| crystal | symmetry | case | method | result | observed |
|---|---|---|---|---|---|
| orthorhombic Nd2SeS2 | Pnma, No. 62 | - | the study of doping limits (r²SCAN+rVV10, against HSE06's band edges) | p-type pinning energy relative to the VBM -0.08 eV; n-type Fermi-level limit below EC -1.68 eV | - |
| (11-23) rhombohedral LuScO2 surface | R-3m, No. 166 | - | r2SCAN | surface energy σ 1.27 J m-2 | - |
| cubic SrTi2Al20 | Fd-3m, No. 227 | hydrogen interstitial (H_i) | r2SCAN | binding energy of an extra hydrogen atom to the host lattice -0.32 eV; ΔV_rel(H_i) 3.2 Å³; H-induced change in net cell magnetic moment (one atom added) 0.00 Bohr magnetons | - |
| rhombohedral BP | R3m, No. 160 | - | HSE06+D3 | calculated band-gap energy 2.01 eV | BP (F-43m): band gap = 2.0 eV (300 K) |